Nb2SeS (Pmm2), 2 + 2 superlattice; PBEsol; volume: 16.2 Å³/atom
BaSrO2 (P-3m1), 2 + 2 superlattice; B1WC; calculated band gap: 3.94 eV
TaNbNi$_{3}$ (P2$_{1}$/m), m/n superlattice, m = 2, n = 2; r2SCAN; volume: 13.5 Å³/atom
EuCaMgPAs (Cmc2$_{1}$); PBEsol; calculated band gap: 0.00 eV
MgNbFeCo (P4/mmm), m/n superlattice, m = 2, n = 2; PBEsol; formation energy: -0.03 eV/atom
Mg$_{4}$NiPdAl$_{2}$ (P$\bar{6}$m2), m/n superlattice, m = 3, n = 3; EAM (force field); volume: 19.6 Å³/atom
tetragonal SiS$_{2}$ (I$\bar{4}$2d); r2SCAN; lattice constant a: 5.545 Å; lattice constant c: 8.695 Å; density: 2.291 g/cm³; mean distance to the nearest neighbour: 2.136 Å; mean distance from Si to its 4 nearest neighbours: 2.136 Å [lab value: a = 5.42, c = 8.718 Å (X-ray diffraction); SiS2 (orthorhombic, Ibam): density = 2.04 g/cm³]
Zr$_{6}$FeSe$_{2}$ (P$\bar{6}$2m); HSE12; calculated band gap: 0.00 eV
CsK2Au3As2 (R-3m); HSE06; formation energy: -0.56 eV/atom
Cr2Ir2CoNi (P-1), 2 + 2 superlattice; r2SCAN; volume: 11.9 Å³/atom
FeB-type TiSi (Pnma); SCAN; density of states within about 0.4 eV of the Fermi level: 0.371 states/eV per atom
CaCdSi2O6 (P4/mmm), 1 + 1 superlattice; HSE06; density: 5.562 g/cm³; mean distance to the nearest neighbour: 1.932 Å; lattice constant a: 3.570 Å; lattice constant c: 7.137 Å; mean distance from Ca to its 12 nearest neighbours: 2.520 Å; mean distance from Cd to its 12 nearest neighbours: 2.528 Å